Computed values

Formula; Space group; Case; Theory; Result; experiment
cubic GeTe; No. 225; -; SevenNet-0 (machine-learned potential); bulk modulus 59 GPa; GeTe (rhombohedral, R3m): bulk modulus = 38.7 GPa (ceramic, 300 K, derived from ultrasonic sound velocities)
Hf2ZrSiO8; No. 38; same cell size and shape as Hf2ZrTiO8; LDA; "mean distance to the nearest neighbour 1.928 Å; mean distance from the Si site to its 4 nearest neighbours 1.842 Å"; -
Hf2ZrTiS8; No. 10; -; SevenNet-0+D3(BJ) (machine-learned potential); energy of formation -1.6 eV per atom; -
InGaN2; No. 156; -; PET-MAD-S 1.6 (machine-learned potential); lowest optical phonon at the zone centre (negative if imaginary) 112.0 cm⁻¹; -
Mg2ScTaO6; No. 123; -; SevenNet-l3i5 (machine-learned potential); volume 13 Å³ per atom; -
L11 PtCu; R-3m; -; EAM (force field); volume 13 Å³ per atom; -
LiSi2C4; Amm2; -; PET-OMAD-S (machine-learned potential); lowest optical phonon at the zone centre (negative if imaginary) -44.91 cm⁻¹; -
Sr2TiRuO6; No. 87; -3.6% (100) biaxial strain; optB88-vdW; net moment 0.1 μB per atom; -
rutile (TiO2); -; +1.2% (001) biaxial strain; LDA; "energy relative to the unstrained cell 3.473 meV/atom; mean in-plane stress, positive in tension 4.651 GPa"; -
wurtzite InN; -; -; HSE06; theoretical band gap 0.6 eV; band gap = 0.7 eV (wurtzite, 298 K, approximate)
SbSBr; No. 62; +2.25% (001) biaxial strain; HSE06@PBE; theoretical band gap 2.2 eV; unstrained SbSBr (Pnma): optical gap = 2.2 eV (approximate, light absorption)
vacancy-ordered double perovskite Cs2SnCl6; -; -2% (001) biaxial strain; GGA-PBEsol; lowest optical phonon at the zone centre (negative if imaginary) 50.56 cm⁻¹; -
B1 NaCl; -; -; LDA; "mean electronic relative permittivity 2.676; long-wavelength refractive index (mean over directions) 1.636; birefringence (extraordinary less ordinary index) 0.000"; electronic permittivity = 2.32 (squared refractive index extrapolated from visible to infinite wavelength), refractive index = 1.54 (approximate)
In2PSb; R3m; at 8 GPa; LDA; density of states within about 0.2 eV of the Fermi level 0.041 states/eV per atom; -
Li2Br3; No. 167; at 8 GPa; PET-OMat-S (machine-learned potential); volume 19 Å³ per atom; -
TiNbS4; No. 166; -; GGA-PBE; theoretical band gap 0.0 eV; -